Gd2CdO2Se2 (P42/nmc)
functional: PBE+U
cell volume per atom: 21.0 Å³ per atom

ScNbS4 (P2/m), +0.75% biaxial strain in the (100) plane
functional: rev-vdW-DF2
D(E) averaged from about 0.2 eV below to about 0.2 eV above E_F: 0.132 states/eV per atom
strain energy per atom: 1.021 meV/atom
half-trace of the in-plane stress tensor (compression negative): 1.117 GPa

Y6PbSn (P4/mmm)
functional: GGA-PBEsol
calculated band gap: 0.00 eV

ZrHfGe2O8 (No. 6)
functional: MACE-MPA-0 (machine-learned potential)
formation enthalpy: -2.61 eV per atom

Sc2Ge2S5 (P-3m1)
functional: HSE
calculated smallest valence-to-conduction band gap at the same k-point: 1.376 eV

Sn2Mn3V3 (No. 187), (0001) in-plane biaxial strain of -0.8%
functional: GGA-PBEsol
calculated band gap: 0.00 eV

AlGa2In2P5 (No. 160), (0001) in-plane biaxial strain of -2.4%
functional: GGA-PBEsol
calculated band gap: 0.85 eV

Rh3Hf (No. 221)
functional: GGA-PBE
D(E) averaged from about 0.2 eV below to about 0.2 eV above E_F: 0.900 states/eV per atom
mean carrier speed at the Fermi energy: 4.215 10⁵ m/s

CaCdGeP2 (P63mc), -2% uniaxial strain along [11-20]
functional: GGA-PBEsol
cell volume per atom: 22.5 Å³ per atom

CaLiP (No. 189), +2% biaxial (0001) strain at constant perpendicular cell length
functional: GGA-PBEsol
static dielectric constant ε_0: 17.1

wurtzite CuCl (P63mc)
functional: revPBE
lowest optical phonon frequency at Γ (imaginary shown as negative): 29.82 1/cm

cubic PbCsBr3
functional: GW (G0W0 from LDA)
calculated smallest valence-to-conduction band gap at the same k-point: 2.482 eV

InScN2 (No. 12), (001) in-plane biaxial strain of +1.6%
functional: r2SCAN+rVV10
average electron effective mass: 0.18 m_0

SnAlCr2Ti4 (No. 166)
functional: GGA-PBE
D(E) averaged from about 0.2 eV below to about 0.2 eV above E_F: 0.527 states/eV per atom

Ba2BiPbS6 (C2/m)
functional: r²SCAN
calculated band gap: 0.00 eV

SiGe (No. 166)
functional: Tersoff (force field)
remark: without LO-TO splitting
ω_max(Γ): 506 1/cm
observed: Si0.5Ge0.5 (diamond-type random alloy, Fd-3m): highest zone-centre phonon = 490 cm⁻¹ (film, 300 K, Raman scattering)